Computed values

Task: estimate the HSE06 result for ZrW2O8 in C2/c.
Answer: lowest photon energy hν with α ≥ 10 μm⁻¹ 5.010 eV, power reflection coefficient at 589 nm 14.07 %, index of refraction at 589 nm 2.200, extinction coefficient k at 589 nm 0.000, index of refraction at 193 nm 2.680 and extinction coefficient k at 193 nm 1.427

Task: estimate the r2SCAN result for Cs2RbNa15As6 in P31m.
Answer: lowest photon energy hν with α ≥ 10 μm⁻¹ 1.734 eV, power reflection coefficient at 589 nm 30.47 %, index of refraction at 589 nm 3.040, extinction coefficient k at 589 nm 1.080, index of refraction at 193 nm 0.819 and extinction coefficient k at 193 nm 1.315

Q: What does r2SCAN give for wurtzite beryllium selenide?
A: The lowest photon energy hν with α ≥ 10 μm⁻¹ is 5.191 eV, the power reflection coefficient at 589 nm is 18.15 %, the index of refraction at 589 nm is 2.485, the extinction coefficient k at 589 nm is 0.000, the index of refraction at 193 nm is 4.127 and the extinction coefficient k at 193 nm is 2.557.

Q: What does r2SCANh give for cubic BAs in F-43m?
A: The lowest photon energy hν with α ≥ 10 μm⁻¹ is 3.952 eV, the power reflection coefficient at 589 nm is 26.30 %, the index of refraction at 589 nm is 3.105, the extinction coefficient k at 589 nm is 0.000, the index of refraction at 193 nm is 5.162 and the extinction coefficient k at 193 nm is 3.819.
When it is measured, the refractive index is 3.29 (at 657 nm, Fabry-Perot interference).

Q: What does PBEsol give for Yb2O2Se in P-3m1?
A: The lowest photon energy hν with α ≥ 10 μm⁻¹ is 3.924 eV, the power reflection coefficient at 589 nm is 19.56 %, the index of refraction at 589 nm is 2.586, the extinction coefficient k at 589 nm is 0.001, the index of refraction at 193 nm is 3.070 and the extinction coefficient k at 193 nm is 1.733.

Task: estimate the PBEsol result for Mg4Se3O in Pm-3m.
Answer: lowest photon energy hν with α ≥ 10 μm⁻¹ 3.179 eV, power reflection coefficient at 589 nm 21.55 %, index of refraction at 589 nm 2.731, extinction coefficient k at 589 nm 0.071, index of refraction at 193 nm 2.136 and extinction coefficient k at 193 nm 2.323

Q: What does LC-ωPBE give for Ir3RhP8 in P1?
A: The lowest photon energy hν with α ≥ 10 μm⁻¹ is 6.487 eV, the power reflection coefficient at 589 nm is 23.63 %, the index of refraction at 589 nm is 2.892, the extinction coefficient k at 589 nm is 0.000, the index of refraction at 193 nm is 4.126 and the extinction coefficient k at 193 nm is 0.075.

Q: What does PBEsol give for ordered MgTe0.25Se0.75 in Pm-3m?
A: The lowest photon energy hν with α ≥ 10 μm⁻¹ is 3.161 eV, the power reflection coefficient at 589 nm is 26.05 %, the index of refraction at 589 nm is 3.085, the extinction coefficient k at 589 nm is 0.027, the index of refraction at 193 nm is 2.102 and the extinction coefficient k at 193 nm is 2.586.

Q: What does HLE17 give for BeAg2SiTe2Se2 in C2?
A: The lowest photon energy hν with α ≥ 10 μm⁻¹ is 2.476 eV, the power reflection coefficient at 589 nm is 25.53 %, the index of refraction at 589 nm is 3.038, the extinction coefficient k at 589 nm is 0.112, the index of refraction at 193 nm is 1.949 and the extinction coefficient k at 193 nm is 1.732.

Q: What does vdW-DF2 give for Mg4SeO3 in Pm-3m?
A: The lowest photon energy hν with α ≥ 10 μm⁻¹ is 4.233 eV, the power reflection coefficient at 589 nm is 12.90 %, the index of refraction at 589 nm is 2.121, the extinction coefficient k at 589 nm is 0.000, the index of refraction at 193 nm is 2.303 and the extinction coefficient k at 193 nm is 1.158.

Q: What does r2SCAN+D3(BJ) give for MoSSe in Pnnm?
A: The lowest photon energy hν with α ≥ 10 μm⁻¹ is 1.780 eV, the power reflection coefficient at 589 nm is 41.20 %, the index of refraction at 589 nm is 4.536, the extinction coefficient k at 589 nm is 0.458, the index of refraction at 193 nm is 1.524 and the extinction coefficient k at 193 nm is 2.387.

Q: What does PBEsol give for Ge2Mg2SeS2Te in Cm?
A: The lowest photon energy hν with α ≥ 10 μm⁻¹ is 1.478 eV, the power reflection coefficient at 589 nm is 54.49 %, the index of refraction at 589 nm is 4.739, the extinction coefficient k at 589 nm is 2.953, the index of refraction at 193 nm is 1.601 and the extinction coefficient k at 193 nm is 2.118.

Task: estimate the HLE16 result for IrAsTe in P213.
Answer: lowest photon energy hν with α ≥ 10 μm⁻¹ 1.329 eV, power reflection coefficient at 589 nm 52.68 %, index of refraction at 589 nm 5.178, extinction coefficient k at 589 nm 2.366, index of refraction at 193 nm 1.339 and extinction coefficient k at 193 nm 2.419

Task: estimate the HSE06 result for SnGeO3 in R-3.
Answer: lowest photon energy hν with α ≥ 10 μm⁻¹ 3.985 eV, power reflection coefficient at 589 nm 12.46 %, index of refraction at 589 nm 2.091, extinction coefficient k at 589 nm 0.000, index of refraction at 193 nm 1.874 and extinction coefficient k at 193 nm 0.829

Task: estimate the r2SCAN result for Na5AgAs2S8 in Pm.
Answer: lowest photon energy hν with α ≥ 10 μm⁻¹ 2.873 eV, power reflection coefficient at 589 nm 16.56 %, index of refraction at 589 nm 2.372, index of refraction at 193 nm 2.194 and extinction coefficient k at 193 nm 0.835

Task: estimate the Hartree-Fock result for La2OSe2 in Cmcm.
Answer: lowest photon energy hν with α ≥ 10 μm⁻¹ 8.524 eV, power reflection coefficient at 589 nm 12.29 %, index of refraction at 589 nm 2.079, extinction coefficient k at 589 nm 0.000, index of refraction at 193 nm 2.360 and extinction coefficient k at 193 nm 0.000